DFT results

Calculations on chalcopyrite CuAlSe2 (space group I-42d) with SCAN yield a volume of 21.5 Å³ per atom. Experimentally, it has a volume of 21.54 Å³/atom (diffraction).

With PBE, we obtain for CrOCl (space group Pmmn) a volume of 18.1 Å³ per atom.